{"formula": "MoN₃W₂", "sg": "No. 8", "case": "(010) face, 7.2 Å thick layer", "xc": "r2SCAN+D3(BJ)-ATM", "electron work function [eV]": 4.5}
{"formula": "ordered ZnS₀.₅Se₀.₅", "sg": "No. 26", "case": "(010) face, 13.7 Å thick layer", "xc": "PET-MAD-S 1.6 (machine-learned potential)", "γ_surf [J m⁻²]": 0.4}
{"formula": "CoGeNiSi", "sg": "No. 4", "case": "(001) face, 4.6 Å thick layer", "xc": "MACE-MPA-0 (machine-learned potential)", "γ_surf [J m⁻²]": 1.1}
{"formula": "Mg₂O₄Si", "sg": "No. 227", "case": "neutral O-site vacancy, vs. pure elements, 56 atoms/cell", "xc": "MACE-MPA-0+D3(BJ) (machine-learned potential)", "energy of formation [eV]": 7.0}
{"formula": "Mo12CoPtAl2", "sg": "Fm-3", "xc": "EAM (force field)", "bulk modulus K [GPa]": 216}
{"formula": "Ta3Al5", "sg": "P4/mmm", "case": "Ga substituting for Al (next to 8 Al and 4 Ta), 1 in 20", "xc": "PBEsol", "cell length a [Å]": 3.937, "length of lattice vector c [Å]": 8.273, "avg. dopant–NN distance (12 neighbors) [Å]": 2.832, "relative change in mean atomic volume [%]": -0.025}
{"formula": "trigonal Te", "case": "(0001) face, 9.9 Å thick layer", "xc": "LAK", "electron work function [eV]": 4.6, "expt.": "Te (P3121): work function 4.95 eV"}
{"formula": "CdHgS2", "sg": "P3m1", "case": "As substituting for S (next to 1 Cd and 3 Hg), 1 in 18", "xc": "PW91", "remark": "doubtful", "cell spin magnetic moment [Bohr magnetons]": 0.500, "maximum local spin moment [Bohr magnetons]": 0.067}
{"formula": "ordered AlP₀.₂₅As₀.₇₅", "sg": "No. 38", "case": "Sb substitutional on As (site 2 of 2), on 1 of 12 sublattice sites", "xc": "SevenNet-0 (machine-learned potential)", "energy of substitution [eV]": 0.8}
{"formula": "N₂WZr", "sg": "No. 187", "case": "(112̄0) face, 5.5 Å thick layer", "xc": "PET-OMAD-S (machine-learned potential)", "γ_surf [J m⁻²]": 1.1}
{"formula": "ordered Mg₀.₅Zn₀.₅Te", "sg": "No. 115", "xc": "PBE+D3", "V/N [Å³/atom]": 31}
{"formula": "ordered MoSe₀.₅Te₁.₅", "sg": "No. 164", "case": "neutral Te-site vacancy (site 2 of 3), simulation box of 36 atoms", "xc": "rev-vdW-DF2", "calculated energy of the lowest unoccupied state relative to the highest occupied state [eV]": 0.000}